NbTaO4 (Cmmm), at 2 GPa | RPBE | volume 12.1 Å³ per atom
GaIn3N4 (No. 6), biaxially strained by -2% in the (001) plane | r2SCAN meta-GGA | volume 14.2 Å³ per atom
ZrCl3 (No. 193), biaxially strained by -1.2% in the (10-10) plane | PBE+D3(BJ) | volume 25.3 Å³ per atom [expt.: unstrained ZrCl3 (C2/m): volume 40.84 Å³/atom (diffraction)]
AgPtRu2 (No. 156), biaxially strained by +1.5% in the (0001) plane | PET-MAD-S 1.6 (machine-learned potential) | volume 15.1 Å³ per atom
thiospinel Ti2CuS4 (No. 227) | DFT (PBE) | volume 18.0 Å³ per atom [expt.: volume 17.89 Å³/atom (293 K, diffraction)]
Sn2Ge5Si (No. 156) | DFT (PBEsol) | volume 25.3 Å³ per atom
cubic PbRbI3 (No. 221) | PBE+SOC | volume 52.1 Å³ per atom
Si5C3Ge2 (No. 119) | DFT (PBE) | volume 14.1 Å³ per atom
Al2SeS (P3m1), -0.8% biaxial strain in the (0001) plane | PBE+D3(BJ) | volume 22.6 Å³ per atom
ZnNi2O4 (Imma), -0.75% uniaxial strain along [100] | DFT (PBE) | volume 10.2 Å³ per atom
In2PAs (No. 122), biaxially strained by +2.4% in the (100) plane | GFN1-xTB (tight binding) | volume 27.6 Å³ per atom
WSeTe (No. 187), biaxially strained by +3% in the (0001) plane | PET-OMat-S+D3(BJ) (machine-learned potential) | volume 23.1 Å³ per atom
alpha-MgCl2 (No. 166), biaxially strained by -1.2% in the (0001) plane | PBE+D3(BJ) | volume 21.8 Å³ per atom [expt.: unstrained MgCl2 (R-3m): volume 21.88 Å³/atom (diffraction)]
SiGe (No. 51) | DFT-LDA | volume 20.9 Å³ per atom
CdSnO2 (No. 11) | PBE+D3(BJ) | volume 17.1 Å³ per atom
Zr2SrBaO6 (No. 25), biaxially strained by +0.75% in the (001) plane | rigid-ion Morse (force field) (remark: doubtful) | volume 14.8 Å³ per atom
Al5Ni2CoRu (No. 25), P = 16 GPa | SevenNet-0 (machine-learned potential) | volume 13.4 Å³ per atom
CuGe (No. 191) | AM05 | volume 15.4 Å³ per atom
ZrSi3C2Ge2 (P3m1), at 6 GPa | GFN1-xTB (tight binding) | volume 16.3 Å³ per atom
In4S3Se3 (No. 10), biaxially strained by -1.5% in the (001) plane | SevenNet-0+D3(BJ) (machine-learned potential) | volume 23.6 Å³ per atom
tetragonal ZrOS (No. 129), uniaxial strain ∥ [110]: +2% | r2SCAN meta-GGA | volume 13.9 Å³ per atom [expt.: unstrained ZrOS (P213): volume 15.40 Å³/atom (diffraction)]
NbTaC (No. 156), P3m1 ordering, 17% unlike pairs | PET-OMat-S (machine-learned potential) | volume 14.1 Å³ per atom
W2Rh3Co3 (Amm2), +1% uniaxial strain along [001] | SevenNet-l3i5 (machine-learned potential) | volume 13.5 Å³ per atom
CoMnGe (No. 194) | DFT (PBEsol) | volume 11.7 Å³ per atom